Relaxed structures from a DFT study of Si on Zr's site in ZrO2 (Pca21)

They can include metastable forms and reference structures, such as a clean host or a free molecule. Learned potentials proposed many of the starting structures, and made any amorphous part.

A periodic cell (O64SiZr31), relaxed in r2SCAN with forces of up to 0.12 eV/Å left:
96
Lattice="10.5722 0 0 5.2861 -10.1442 0 5.2861 0 -10.1948" pbc="T T T"
Zr 13.354 -6.28 -10.164
Zr 18.67 -6.332 -10.134
Si 10.869 -8.633 -9.739
O 20.119 -9.713 -9.117
O 11.94 -10.092 -9.046
O 12.053 -0.142 -8.951
O 14.65 -9.953 -8.931
O 17.284 -5.251 -8.896
O 11.998 -5.231 -8.881
O 14.629 -4.864 -8.903
O 9.354 -4.817 -8.883
O 16.562 -7.925 -8.384
O 6.013 -2.814 -8.413
O 11.305 -2.844 -8.417
O 13.941 -2.072 -8.374
O 11.25 -7.883 -8.275
O 13.911 -7.226 -8.324
O 8.6 -2.122 -8.338
O 8.606 -7.161 -8.247
Zr 5.152 -1.098 -7.752
Zr 18.346 -8.911 -7.672
Zr 10.431 -1.17 -7.672
Zr 13.113 -8.944 -7.634
Zr 15.707 -6.23 -7.625
Zr 10.385 -6.134 -7.573
Zr 7.756 -3.854 -7.644
Zr 13.071 -3.83 -7.642
O 9.18 -9.92 -6.457
O 14.465 -9.94 -6.393
O 6.538 -0.177 -6.439
O 11.814 -0.166 -6.414
O 6.487 -5.232 -6.345
O 11.791 -5.207 -6.333
O 9.127 -4.854 -6.327
O 14.418 -4.862 -6.346
O 4.601 -2.159 -5.875
O 9.889 -2.182 -5.859
O 12.53 -7.954 -5.797
O 7.228 -7.949 -5.826
O 9.881 -7.227 -5.757
O 15.163 -7.247 -5.801
O 7.213 -2.879 -5.818
O 12.505 -2.847 -5.841
Zr 10.746 -8.957 -5.119
Zr 16.031 -8.971 -5.118
Zr 8.084 -6.269 -5.062
Zr 13.391 -6.247 -5.066
Zr 5.431 -3.853 -5.086
Zr 8.115 -1.193 -5.126
Zr 13.408 -1.162 -5.15
Zr 10.738 -3.85 -5.036
O 9.338 -9.961 -3.852
O 14.643 -9.965 -3.877
O 6.704 -0.215 -3.86
O 12 -0.178 -3.882
O 6.706 -5.283 -3.784
O 12.023 -5.266 -3.792
O 9.371 -4.928 -3.795
O 14.673 -4.917 -3.782
O 8.672 -2.268 -3.366
O 11.258 -7.98 -3.277
O 6.003 -2.895 -3.263
O 3.362 -2.233 -3.334
O 5.981 -7.993 -3.24
O 8.581 -7.286 -3.197
O 13.941 -7.277 -3.218
O 11.305 -2.906 -3.235
Zr 13.052 -9.001 -2.574
Zr 7.786 -3.899 -2.552
Zr 5.105 -1.194 -2.582
Zr 7.698 -9.036 -2.506
Zr 5.147 -6.305 -2.522
Zr 10.391 -6.298 -2.533
Zr 13.074 -3.913 -2.512
Zr 10.411 -1.161 -2.531
O 14.296 -10.14 -1.433
O 1.339 -0.387 -1.374
O 9.155 -9.959 -1.275
O 11.772 -5.311 -1.253
O 6.446 -0.203 -1.291
O 6.502 -5.321 -1.229
O 3.877 -5.041 -1.23
O 9.124 -4.917 -1.249
O 4.533 -2.237 -0.77
O 12.496 -7.97 -0.732
O 9.78 -7.303 -0.704
O 1.982 -2.97 -0.679
O 7.214 -2.885 -0.748
O 9.865 -2.24 -0.736
O 7.031 -8.1 -0.476
O 4.641 -7.499 -0.431
Zr 8.101 -1.175 -0.065
Zr 10.736 -8.978 -0.022
Zr 5.45 -3.895 -0.011
Zr 10.745 -3.914 -0.018
Zr 2.769 -1.173 -0.036

A periodic cell (O64SiZr31, charge +2), relaxed in r2SCAN with forces of up to 0.28 eV/Å left:
96
Lattice="10.5722 0 0 5.2861 -10.1442 0 5.2861 0 -10.1948" pbc="T T T"
Zr 13.409 -6.171 -10.085
Zr 8.139 -1.246 -10.095
O 11.651 -8.057 -9.6
O 20.169 -9.803 -9.15
O 14.741 -10.001 -8.902
O 17.289 -5.256 -8.932
O 11.989 -5.24 -8.856
O 9.352 -4.862 -8.932
O 14.621 -4.88 -8.936
O 12.109 -0.122 -8.914
O 6.869 -0.343 -8.799
O 11.361 -2.833 -8.454
O 16.604 -7.906 -8.437
O 13.968 -7.272 -8.381
O 8.695 -7.24 -8.432
O 6.024 -2.896 -8.394
O 8.746 -2.254 -8.364
O 13.977 -2.109 -8.395
O 11.352 -7.968 -8.153
Zr 13.138 -9.025 -7.657
Zr 18.381 -8.894 -7.656
Zr 5.222 -1.117 -7.733
Zr 15.719 -6.254 -7.632
Zr 10.376 -6.142 -7.613
Zr 7.759 -3.885 -7.642
Zr 13.079 -3.823 -7.629
Zr 10.492 -1.205 -7.607
O 9.2 -9.946 -6.483
O 14.464 -9.971 -6.354
O 6.511 -5.251 -6.363
O 9.156 -4.875 -6.361
O 14.441 -4.876 -6.383
O 11.829 -0.158 -6.354
O 11.791 -5.214 -6.348
O 6.538 -0.195 -6.342
O 7.222 -7.94 -5.865
O 9.849 -7.265 -5.876
O 12.496 -2.842 -5.866
O 4.602 -2.181 -5.881
O 12.521 -7.957 -5.838
O 15.164 -7.273 -5.848
O 7.241 -2.884 -5.816
O 9.887 -2.188 -5.813
Zr 13.436 -1.183 -5.171
Zr 16.019 -8.956 -5.098
Zr 10.769 -8.942 -5.145
Zr 8.081 -6.258 -5.098
Zr 13.372 -6.249 -5.13
Zr 5.445 -3.863 -5.106
Zr 10.744 -3.872 -5.059
Zr 8.102 -1.188 -5.084
O 9.349 -9.951 -3.866
O 14.667 -9.964 -3.801
O 6.712 -5.259 -3.81
O 12.014 -5.257 -3.808
O 9.365 -4.918 -3.807
O 14.653 -4.895 -3.831
O 6.716 -0.185 -3.805
O 12.028 -0.243 -3.787
O 13.939 -7.289 -3.356
O 3.387 -2.229 -3.359
O 6.069 -7.934 -3.311
O 11.263 -7.938 -3.318
O 8.629 -7.294 -3.312
O 6.026 -2.885 -3.269
O 11.298 -2.877 -3.266
O 8.68 -2.205 -3.259
Zr 7.81 -9.024 -2.666
Zr 13.016 -8.927 -2.583
Zr 5.109 -6.291 -2.604
Zr 7.785 -3.908 -2.565
Zr 13.072 -3.89 -2.57
Zr 5.11 -1.214 -2.565
Zr 10.394 -6.271 -2.539
Zr 10.415 -1.175 -2.534
O 9.003 -10.034 -1.28
O 14.332 -9.955 -1.267
O 11.771 -5.241 -1.262
O 3.871 -4.993 -1.275
O 6.427 -0.194 -1.253
O 6.234 -9.808 -1.22
O 6.529 -5.429 -1.229
O 9.165 -4.888 -1.248
O 4.47 -7.557 -0.875
O 12.364 -7.878 -0.812
O 9.56 -7.416 -0.812
O 1.902 -2.791 -0.806
O 4.583 -2.267 -0.772
O 7.244 -2.947 -0.741
O 9.885 -2.143 -0.724
Si 5.019 -9.037 -0.306
Zr 10.724 -8.96 -0.002
Zr 13.352 -6.279 -0.007
Zr 5.462 -3.926 -0.023
Zr 10.752 -3.857 -0.022
Zr 8.059 -1.229 -0.008

A periodic cell (O64SiZr31, charge +2), relaxed in r2SCAN with forces of up to 0.23 eV/Å left:
96
Lattice="10.5722 0 0 5.2861 -10.1442 0 5.2861 0 -10.1948" pbc="T T T"
Zr 13.398 -6.148 -10.15
Zr 10.701 -3.922 -10.185
Zr 18.493 -6.206 -10.086
O 20.053 -9.958 -9.095
O 6.579 -0.054 -9.11
O 14.646 -9.946 -8.966
O 11.952 -5.265 -8.889
O 17.217 -5.2 -8.879
O 9.275 -4.831 -8.917
O 14.604 -4.84 -8.909
O 12.025 -0.14 -8.933
O 16.591 -7.872 -8.454
O 8.685 -7.259 -8.437
O 13.914 -7.223 -8.356
O 11.246 -2.864 -8.399
O 5.989 -2.829 -8.392
O 8.589 -2.105 -8.354
O 13.888 -2.138 -8.372
O 11.276 -7.97 -7.836
Zr 13.017 -8.909 -7.661
Zr 18.339 -8.911 -7.677
Zr 5.12 -1.165 -7.661
Zr 10.395 -6.246 -7.594
Zr 15.667 -6.23 -7.615
Zr 13.019 -3.855 -7.626
Zr 7.761 -3.836 -7.621
Zr 10.411 -1.152 -7.649
O 9.156 -9.923 -6.458
O 14.451 -9.923 -6.402
O 6.493 -5.22 -6.364
O 9.134 -4.863 -6.357
O 14.416 -4.855 -6.356
O 6.546 -0.221 -6.434
O 11.797 -0.158 -6.39
O 11.796 -5.255 -6.328
O 7.212 -7.925 -5.895
O 15.173 -7.215 -5.799
O 7.208 -2.865 -5.806
O 12.477 -2.853 -5.839
O 4.567 -2.156 -5.844
O 9.86 -2.174 -5.817
O 9.847 -7.191 -5.7
O 12.625 -8.037 -5.619
Zr 10.764 -8.924 -5.174
Zr 16.004 -8.949 -5.132
Zr 8.072 -6.241 -5.096
Zr 13.376 -6.249 -5.065
Zr 10.728 -3.887 -5.088
Zr 5.431 -3.85 -5.112
Zr 13.376 -1.161 -5.15
Zr 8.082 -1.143 -5.14
O 9.329 -9.926 -3.883
O 6.674 -0.196 -3.856
O 14.619 -9.951 -3.843
O 12.005 -5.27 -3.775
O 6.688 -5.245 -3.818
O 9.335 -4.875 -3.804
O 14.647 -4.869 -3.802
O 11.978 -0.202 -3.842
O 6.031 -7.95 -3.324
O 5.983 -2.883 -3.266
O 11.297 -2.913 -3.254
O 3.335 -2.197 -3.307
O 8.624 -2.178 -3.271
O 11.275 -7.965 -3.24
O 8.594 -7.255 -3.244
O 13.998 -7.264 -3.192
Zr 5.192 -6.232 -2.65
Zr 7.765 -8.985 -2.624
Zr 13.039 -8.945 -2.591
Zr 10.378 -6.263 -2.558
Zr 7.753 -3.868 -2.557
Zr 5.102 -1.172 -2.607
Zr 10.387 -1.212 -2.643
Zr 13.066 -3.904 -2.524
O 9.109 -9.979 -1.312
O 6.49 -5.314 -1.253
O 9.136 -4.851 -1.259
O 1.144 -0.217 -1.27
O 6.513 -0.194 -1.292
O 14.549 -9.908 -1.25
O 11.728 -5.26 -1.235
O 3.872 -5.181 -1.238
O 4.539 -2.26 -0.786
O 7.127 -7.944 -0.677
O 12.584 -7.942 -0.738
O 9.745 -7.302 -0.737
O 1.957 -2.922 -0.707
O 7.21 -2.919 -0.709
O 9.86 -2.142 -0.735
O 5.643 -7.986 -0.489
Si 5.358 -9.651 -0.113
Zr 10.739 -8.953 -0.024
Zr 10.702 -3.839 -0.012
Zr 2.832 -1.201 -0.016
Zr 8.042 -1.21 -0.025

A periodic cell (O64SiZr31, charge +1, atomic moments summing to 0.9 μB), relaxed in r2SCAN with forces of up to 0.25 eV/Å left:
96
Lattice="10.5722 0 0 5.2861 -10.1442 0 5.2861 0 -10.1948" pbc="T T T"
Zr 13.386 -6.206 -10.153
Zr 18.607 -6.257 -10.113
Si 10.887 -8.767 -9.633
O 20.117 -9.763 -9.085
O 11.965 -10.091 -9.045
O 14.666 -9.948 -8.932
O 11.983 -5.239 -8.882
O 17.274 -5.233 -8.891
O 14.621 -4.862 -8.911
O 9.346 -4.825 -8.899
O 12.06 -0.134 -8.95
O 16.567 -7.91 -8.39
O 6.012 -2.818 -8.409
O 11.297 -2.848 -8.43
O 13.935 -2.088 -8.369
O 8.622 -7.175 -8.293
O 13.899 -7.231 -8.344
O 8.598 -2.115 -8.348
O 11.234 -7.925 -8.219
Zr 18.344 -8.91 -7.667
Zr 10.434 -1.173 -7.673
Zr 5.144 -1.135 -7.709
Zr 13.131 -8.936 -7.598
Zr 15.697 -6.231 -7.619
Zr 10.382 -6.143 -7.571
Zr 7.766 -3.839 -7.636
Zr 13.056 -3.829 -7.635
O 9.172 -9.922 -6.444
O 14.471 -9.946 -6.383
O 6.486 -5.231 -6.353
O 14.415 -4.86 -6.354
O 6.541 -0.179 -6.433
O 11.809 -0.163 -6.416
O 11.785 -5.21 -6.328
O 9.127 -4.861 -6.338
O 4.592 -2.159 -5.875
O 9.88 -2.189 -5.868
O 12.535 -7.957 -5.778
O 7.222 -7.944 -5.836
O 9.876 -7.228 -5.756
O 15.153 -7.249 -5.816
O 7.21 -2.873 -5.822
O 12.496 -2.846 -5.845
Zr 13.395 -1.163 -5.15
Zr 10.748 -8.958 -5.119
Zr 16.028 -8.968 -5.121
Zr 8.086 -6.27 -5.071
Zr 13.382 -6.238 -5.067
Zr 5.434 -3.853 -5.1
Zr 8.115 -1.19 -5.116
Zr 10.731 -3.848 -5.032
O 9.331 -9.955 -3.851
O 14.643 -9.956 -3.869
O 6.701 -0.212 -3.857
O 11.989 -0.184 -3.892
O 6.698 -5.272 -3.802
O 12.018 -5.264 -3.785
O 9.361 -4.926 -3.802
O 14.664 -4.897 -3.801
O 8.676 -2.261 -3.364
O 6.002 -7.983 -3.257
O 11.263 -7.977 -3.264
O 6.002 -2.89 -3.271
O 3.359 -2.223 -3.332
O 8.583 -7.281 -3.198
O 13.961 -7.272 -3.228
O 11.305 -2.902 -3.231
Zr 7.716 -9.059 -2.563
Zr 13.061 -8.996 -2.579
Zr 5.163 -6.271 -2.598
Zr 7.785 -3.886 -2.566
Zr 5.11 -1.188 -2.584
Zr 10.387 -6.294 -2.54
Zr 13.069 -3.901 -2.517
Zr 10.41 -1.153 -2.522
O 14.29 -10.142 -1.424
O 1.348 -0.363 -1.374
O 9.147 -9.933 -1.27
O 9.135 -4.889 -1.256
O 6.441 -0.19 -1.286
O 6.507 -5.339 -1.24
O 11.765 -5.309 -1.243
O 3.889 -5.087 -1.24
O 7.212 -2.893 -0.753
O 4.534 -2.239 -0.782
O 12.569 -7.955 -0.712
O 9.763 -7.299 -0.7
O 1.988 -2.972 -0.68
O 9.869 -2.224 -0.73
O 6.928 -8.055 -0.454
O 4.742 -7.658 -0.443
Zr 8.092 -1.181 -0.061
Zr 10.745 -8.97 -0.017
Zr 5.45 -3.897 -0.021
Zr 10.741 -3.89 -0.022
Zr 2.789 -1.177 -0.048
